Simulation summary

When monoclinic W<sub>2</sub>HfSnS<sub>8</sub> (space group C2/m, No. 12) is calculated with GGA-PBEsol, the theoretical band gap E<sub>g</sub> is 0.0 eV.

We ran HSE on rutile TiO<sub>2</sub> (space group P4<sub>2</sub>/mnm, No. 136) ((100) in-plane biaxial strain of +1.5%) and found that its theoretical band gap E<sub>g</sub> is 3.3 eV. Measurements on unstrained TiO2 (rutile, P42/mnm) find a band gap of 3.05 eV (crystalline).

When cubic ZrN<sub>2</sub> (space group Fm-3m, No. 225) (at p = 6 GPa) is calculated with r2SCAN+SOC, the theoretical band gap E<sub>g</sub> is 0.0 eV.

When wurtzite AlN is calculated with DFT-LDA, the theoretical band gap E<sub>g</sub> is 4.4 eV. As measured, it has a band gap of 6.2 eV (wurtzite, 298 K).

We ran PBE0 on tetragonal TlInClBr (space group P4mm, No. 99) (+2% axial strain in the [001] direction) and found that its theoretical band gap E<sub>g</sub> is 3.2 eV.

When monoclinic ordered MoS<sub>0.75</sub>Se<sub>1.25</sub> (space group Pm, No. 6) (-1% axial strain in the [100] direction) is calculated with HSE06@PBE, the theoretical band gap E<sub>g</sub> is 1.2 eV.

We ran DFT-LDA on cubic ordered Sn<sub>0.375</sub>Si<sub>0.125</sub>Ge<sub>0.5</sub> (space group P-43m, No. 215) and found that its theoretical band gap E<sub>g</sub> is 0.0 eV.

We ran DFT-LDA on tetragonal Ca<sub>2</sub>TaSnO<sub>6</sub> (space group P4/mmm, No. 123) (at p = 5 GPa) and found that its theoretical band gap E<sub>g</sub> is 0.0 eV.

When Ta2Sb (space group P63/mmc) is calculated with SCAN, the theoretical band gap E<sub>g</sub> is 0.0 eV.

When Al3NPAs (space group P3m1) (+1.5% uniaxial strain along [0001]) is calculated with GGA-PBE, the theoretical band gap E<sub>g</sub> is 0.0 eV.

We ran B3LYP on Hg4S3Se (space group P3m1) (on the lattice of Cd4S3Se) (remark: doubtful: the run may have ended in a false, metastable or unconverged electronic or spin state) and found that its theoretical band gap E<sub>g</sub> is 0.0 eV.

When orthorhombic Ba<sub>3</sub>Al<sub>2</sub>Si<sub>2</sub> (space group Immm, No. 71) ((100) in-plane biaxial strain of -3%) is calculated with MS2, the theoretical band gap E<sub>g</sub> is 0.0 eV.

When ZnGeO<sub>3</sub> ilmenite is calculated with HSE, the theoretical band gap E<sub>g</sub> is 4.3 eV.

We ran WC on ZnSnS2 (space group R-3m) (on the lattice of ZnGeS2) and found that its theoretical band gap E<sub>g</sub> is 0.0 eV.

When tetragonal In<sub>2</sub>BAlN<sub>4</sub> (space group I-4, No. 82) ((001) in-plane biaxial strain of +1%) is calculated with r²SCAN, the theoretical band gap E<sub>g</sub> is 1.7 eV.

When Ta3SeI7 (space group P63mc) (at 2 GPa) is calculated with DFT-LDA, the theoretical band gap E<sub>g</sub> is 0.5 eV.

We ran HSE on hexagonal diamond Si (space group P63/mmc) and found that its theoretical band gap E<sub>g</sub> is 1.0 eV. Measurements on it find a band gap of 1.2 eV (4-layer polytype, optical transmission).

When trigonal ordered CdS<sub>0.5</sub>Se<sub>0.5</sub> (space group P3m1, No. 156) is calculated with HSE06@PBE, the theoretical band gap E<sub>g</sub> is 1.5 eV.

We ran PW91 on a sheet of AuInS2 (on the lattice of AuInSe2) and found that its theoretical band gap E<sub>g</sub> is 0.0 eV.

When WMoS2Se2 (space group Cm) is calculated with mBJ, the theoretical band gap E<sub>g</sub> is 0.9 eV. Experimentally, WMoS2Se2 (alloy, P63/mmc) has an optical gap of 1.74 eV (nanostructure, UV-Vis absorbance).

We ran DFT-LDA on Ga4P2AsSb (space group Pmm2) (+2% biaxial strain in the (100) plane, other dimensions held) and found that its theoretical band gap E<sub>g</sub> is 0.0 eV.

When monoclinic ordered Sc<sub>0.8</sub>Al<sub>0.2</sub>N (space group C2/m, No. 12) (+3% biaxial strain parallel to (010), zero out-of-plane strain) is calculated with GGA-PBE, the theoretical band gap E<sub>g</sub> is 0.3 eV.

When rhombohedral Sb (space group R-3m) is calculated with PW91, the theoretical band gap E<sub>g</sub> is 0.0 eV. As measured, Sb (amorphous) has a band gap of 0.1 eV.

When trigonal ordered In<sub>0.25</sub>Al<sub>0.75</sub>N (space group P3m1, No. 156) (at p = 15 GPa) is calculated with GGA-PBEsol, the theoretical band gap E<sub>g</sub> is 1.5 eV.